According to r2SCAN+rVV10, a (101̄0)-oriented RhGe₄ surface (P3₁21, trigonal) (slab thickness = 14.3 Å) has an electronic DOS in a window of about ±0.2 eV centered on the Fermi energy of 0.302 states/eV per atom.
According to r2SCAN meta-GGA, a substitutional Rb impurity at the K site in Br6 I1 K1 (C2/m) (1 in every 4 substituted) (remark: doubtful: it includes the strain energy of another functional's geometry) has a ΔE_sub of -0.13 eV.
According to r2SCAN meta-GGA, InCu₃Au₄ (Fmmm, orthorhombic) has an electronic DOS in a window of about ±0.4 eV centered on the Fermi energy of 0.297 states/eV per atom.
At the DFT (PBEsol) level, a (100) film of ScMnSi (about 8 Å thick (on the ordered crystal's own axes)) shows a vacuum work function of 3.94 eV.
According to r2SCAN meta-GGA, a (001)-oriented Sn₆Ru₄Ca surface (I4̄2m, tetragonal) (slab thickness = 14.7 Å) has an average nearest-neighbor distance ⟨dNN⟩ of 2.671 angstrom, a height difference between the highest and lowest nuclei in the film of 13.78 angstrom and a shortest nearest-neighbor distance of 2.569 angstrom.
At the DFT (PBEsol) level, a neutral vacant platinum site (Va_{Pt}) (4-fold site) in Pt₄Sr₂Si₃ (C2, monoclinic) (simulation box of 36 atoms) shows an electronic DOS in a window of about ±0.4 eV centered on the Fermi energy of 0.476 states/eV per atom.
At the HSE06 hybrid DFT level, Cu₂V₆TiTa₃ (R3m, rhombohedral) shows a V/N of 14.4 Å3/atom.
According to r2SCAN0, KNaLaTaO5 (P4/nmm) has a calculated largest energy gap near the Fermi level of 6.161 eV and a calculated energy separation between the highest filled and lowest empty states of 6.161 eV.
At the r2SCAN meta-GGA level, a (010)-oriented ZnHg₃CdSe₅ surface (Imm2, orthorhombic) (slab thickness = 8.5 Å) shows an ionisation energy of 5.62 eV.
In experiments on SnCdO3 (Pnma), the band gap is 3.0 eV (powder). At the HSE06 hybrid DFT level, SnCdO₃ (P2₁/m, monoclinic) shows a calculated minimum direct energy gap of 2.490 eV.
At the r2SCAN+rVV10 level, PtPdRuO₆ (P312, trigonal) shows a crystal density of 8.089 g/cm^3, an average nearest-neighbor distance ⟨dNN⟩ of 2.004 angstrom, an a of 5.346 angstrom, a c lattice constant of 4.135 angstrom, a mean Pd–neighbor distance (6 nearest neighbors) of 2.026 angstrom and a mean Pt–neighbor distance (6 nearest neighbors) of 2.018 angstrom.
According to r2SCAN meta-GGA, the (110) surface of ThAu2In (Fm-3m) (10.0 Å film) has a surface energy of 1.05 J/m2.
According to MACE-MPA-0 (machine-learned potential), Ag substituting for Pd (site 1 of 5) in MgVPd14 (P4/mmm) (1 in 28) has a ΔE_sub of -0.04 eV.
According to r2SCAN meta-GGA, La₃Ba (P4/mmm, tetragonal) has a calculated band gap of 0.00 eV.
According to PET-OMat-S+D3(BJ) (machine-learned potential), Bi₃As₅Te₆ (Pm, monoclinic) has a bulk elastic modulus of 43 GPa.
At the r2SCAN meta-GGA level, La5AsP3Sb (Cm) (remark: doubtful: it includes the strain energy of another functional's geometry) shows an enthalpy of mixing ΔH_mix from the C2/m end members La₅P₄Sb and La₅As₄Sb of 1.905 meV per atom.
At the r2SCAN+rVV10 level, the (100) surface of NbCoAl (Pnma) (12.1 Å film) shows a vacuum work function of 4.35 eV.
At the DFT (PBEsol) level, I substituting for Te (next to 3 Ge and 3 Sc) in a sheet of ScGeTe3 (1 in 12) shows a vacuum work function of 5.33 eV.
At the DFT (PBEsol) level, a (001)-oriented CaBa₈ surface (I4/mmm, tetragonal) (slab thickness = 9.4 Å) shows an electronic DOS in a window of about ±0.2 eV centered on the Fermi energy of 1.781 states/eV per atom.
At the DFT (PBEsol) level, the (110) surface of CrAl (Imma) (6.1 Å film) (remark: doubtful) shows an average nearest-neighbor distance ⟨dNN⟩ of 2.379 angstrom, a height difference between the highest and lowest nuclei in the film of 4.969 angstrom and a shortest nearest-neighbor distance of 2.161 angstrom.
At the r2SCAN+SOC level, Pt₂LaMg₂ (I4/mmm, tetragonal) (remark: doubtful: it includes the strain energy of another functional's geometry) shows a heat of formation of -0.94 eV/atom.
According to vdW-DF3-opt2, La substituting for Sr in BaSrSnO4 (Cmcm) (1 in 6) (remark: doubtful: it includes the strain energy of another functional's geometry) has a ΔE_sub of -0.17 eV.
According to PET-OMat-S (machine-learned potential), AlPd₂Ni₄Ti₅ (Imm2, orthorhombic) has a V/N of 14.0 Å3/atom.
According to HSE06 hybrid DFT, neutral oxygen at an interstitial site (Oᵢ) in CdKCs₂F₆ (C2/m, monoclinic) (simulation box of 30 atoms) has an electronic DOS in a window of about ±0.4 eV centered on the Fermi energy of 0.467 states/eV per atom.
According to r2SCAN meta-GGA, a neutral Pt vacancy in RhPt2 (I4/mmm) (27-atom cell) has a mean outward displacement of first-shell atoms from the defect site of -0.074 angstrom and a maximum host-atom displacement of 0.084 angstrom.
At the HSE06 hybrid DFT level, a (110)-oriented Li₂NaSb surface (Fm3̄m, cubic) (slab thickness = 16.7 Å) shows a calculated band gap of 1.35 eV.
According to AM05, a neutral native silicon interstitial (Siᵢ) in SnGeSi₄N₈ (I4̄, tetragonal) (56-atom supercell, elemental reference states) (remark: doubtful: it includes the strain energy of another functional's geometry) has a ΔEf of 5.26 eV.
According to HSE06 hybrid DFT, a (001)-oriented Sn₄CdTe₅ surface (I4/mmm, tetragonal) (slab thickness = 15.5 Å) (remark: doubtful: it includes the strain energy of another functional's geometry) has a surface energy of 0.18 J/m2.
According to HSE06 hybrid DFT, a (112̄0)-oriented PbMg₂S₃ surface (P3̄m1, trigonal) (slab thickness = 9.5 Å) has an average nearest-neighbor distance ⟨dNN⟩ of 2.569 angstrom, a height difference between the highest and lowest nuclei in the film of 8.103 angstrom and a shortest nearest-neighbor distance of 2.458 angstrom.
According to MACE-MPA-0 (machine-learned potential), Zn₃Hg₂MgCaS₇ (Cm, monoclinic) has a bulk elastic modulus of 53 GPa.
At the r2SCAN meta-GGA level, MgCs₂I₄ (I4/mmm, tetragonal) shows a heat of formation of -1.69 eV/atom.
According to r2SCAN meta-GGA, an aluminum dopant on a magnesium site (Al_{Mg}) in Zn₂BeMgO₄ (I4̄2m, tetragonal) (1-in-4 replacement) has an a of 4.360 angstrom, a c lattice constant of 8.765 angstrom, a ⟨d⟩ from the doped site to its 4 NNs of 1.818 angstrom and a ΔV_atom/V_atom of 0.416 %.